* Ca2SnGeSe4 (P2/m): LDA direction-averaged hole mass m_h (harmonic mean) 0.274 mₑ, Voigt–Reuss–Hill shear modulus 36.57 GPa, isotropic Young's modulus in the Voigt–Reuss–Hill (VRH) scheme 91.06 GPa, Poisson's ratio (Hill) 0.245, polycrystalline longitudinal elastic wave velocity v_l 4.662 km/s
* CaZrIr₂ (P4/mmm): r²SCAN orientationally averaged unscreened plasma frequency 5.303 eV, unscreened plasma energy in the basal plane 4.977 eV, intraband plasma frequency ω_p (E ∥ c) 5.901 eV, ρ_0λ averaged over transport directions 14.68 10⁻¹⁶ Ω m², basal-plane resistivity scaling figure of merit (ρ_0λ) 17.25 10⁻¹⁶ Ω m², c-axis resistivity–mean free path product 11.31 10⁻¹⁶ Ω m²
* Cr₂Tl (I4/mmm): r²SCAN wavenumber of the lowest-lying optical phonon at the Brillouin zone centre (negative if imaginary) 124.9 cm-1
* ordered In₀.₂Ga₀.₈As₀.₄Sb₀.₆ (R3m), uniaxial strain ∥ [0001]: +0.75%: HSE06 volume 27.8 Å³/atom
* Sr₂Cu₂Ag (Immm): PET-OMAD-S (machine-learned potential) formation energy -0.07 eV atom⁻¹
* AgIn₂SnBi (P3m1): r²SCAN formation energy 0.07 eV atom⁻¹
* LaBr₂Cl (Cmcm): PBEsol direction-averaged hole mass m_h (harmonic mean) 0.754 mₑ, Voigt–Reuss–Hill shear modulus 8.21 GPa, isotropic Young's modulus in the Voigt–Reuss–Hill (VRH) scheme 20.68 GPa, highest Γ-point phonon frequency of the simulation cell 223.1 cm-1, Poisson's ratio (Hill) 0.259, polycrystalline longitudinal elastic wave velocity v_l 2.355 km/s
* ordered ZnS₀.₈Se₀.₂ (Cm): WC direction-averaged hole mass m_h (harmonic mean) 0.364 mₑ
* Ga2GeTe (I-42d): r²SCAN volume 26.5 Å³/atom
* MgAl₂GeN₄ (I4̄2m): PBEsol total (electronic + ionic) dielectric constant 8.8
* TaPt₂Se₂S₃Te (Cm): BEEF-vdW theoretical band gap E_g 0.00 eV
* Ca4Al3CoO10 (C2): HSEsol largest atomic spin magnetic moment 1.807 Bohr magnetons
* Au₂HgGeTe₄ (I4̄2m), uniaxial strain ∥ [100]: -1%: PET-MAD-S 1.6 (machine-learned potential) volume 31.7 Å³/atom
* fergusonite lutetium niobate (C2/c), -1% (001) biaxial strain: LAK theoretical minimum vertical band gap 4.388 eV
* ScBiO₄ (C2/c): PET-OMat-S (machine-learned potential) volume 12.5 Å³/atom
* cotunnite-type zirconium oxide: LDA volume 9.7 Å³/atom [experiment: ZrO2 (P21/c): volume = 11.73 Å³/atom (298 K, diffraction)]
* RbAgO₂ (C2/c): r²SCAN formation energy -0.75 eV atom⁻¹
* MgLaAg₂Hg₂ (P3̄m1): r²SCAN+D3(BJ) formation energy -0.31 eV atom⁻¹
* Sr4Te3 (R-3m): MS1 volume 42.1 Å³/atom
* Al6Si5 (R-3c): MACE-MPA-0 (machine-learned potential) wavenumber of the lowest-lying optical phonon at the Brillouin zone centre (negative if imaginary) 65.48 cm-1
* Nb4Mo (I4/m): AM05 DOS within ~0.2 eV of E_F 1.131 states/eV per atom
* BaFeZnF₆ (P312): MACE-MPA-0 (machine-learned potential) second-order elastic constant C44 27.40 GPa, Poisson's ratio (Hill) 0.356, polycrystalline longitudinal elastic wave velocity v_l 4.195 km/s, speed of sound (shear waves, polycrystal) 1.982 km/s, elastic Debye temperature θ_D 260.9 K
* BaPdGe₃ (I4mm), at a pressure of 2 GPa: r²SCAN DOS within ~0.2 eV of E_F 0.373 states/eV per atom
* Mg₂HgSeTe₂ (Cm): LDA (remark: doubtful) direction-averaged hole mass m_h (harmonic mean) 0.573 mₑ
* ZnHfF₆ (R3̄), using the ZnTiF₆ cell parameters: r²SCAN+D3(BJ) (remark: without LO-TO splitting) highest Γ-point phonon frequency 650 cm-1
* CoNi₂IrAl₄ (Pmmm): PBEsol volume 12.1 Å³/atom
* tetragonal cuprous mercuric iodide, uniaxial strain ∥ [001]: -3%: MACE-MPA-0+D3(BJ) (machine-learned potential) E_strain 1.031 meV atom⁻¹, uniaxial tensile stress (negative in compression) -0.329 GPa
* MgScIrGe (F4̄3m): r²SCAN theoretical minimum vertical band gap 0.882 eV
* Ba4MgCdBi4 (Cm): AM05 (remark: doubtful: it includes the strain energy of another functional's geometry) formation energy -0.78 eV atom⁻¹
* La₂AlSbTe₆ (Cm): LDA theoretical band gap E_g 0.51 eV
* beta-cristobalite silicon dioxide (I4̄2d), applied [110]–[001] shear of +3%: r²SCAN theoretical band gap E_g 6.49 eV [experiment: unstrained SiO2 (quartz, P3121): band gap = 9.0 eV (approximate)]
* Ca₂ZnSi (Amm2): HISS DOS within ~0.2 eV of E_F 0.340 states/eV per atom, mean Fermi velocity ⟨v_F⟩ 5.013 10⁵ m/s